Simulation summary

Formula & Symmetry & Case & experiment & Functional & Cell volume per atom [Å³ per atom] \\
\hline
ZnAl2GeO6 & P-6m2 & at 4.5 GPa & - & r2SCAN+D3(BJ) & 9.9 \\
InYSi$_{2}$O$_{7}$ & C2 & - & - & MACE-MPA-0 (machine-learned potential) & 12.9 \\
SbBa$_{3}$ & Fm-3m & - & - & BLYP & 46.2 \\
Ti & Fm-3m & - & Ti (P63/mmc): volume = 17.66 Å³/atom (diffraction) & r²SCAN & 17.3 \\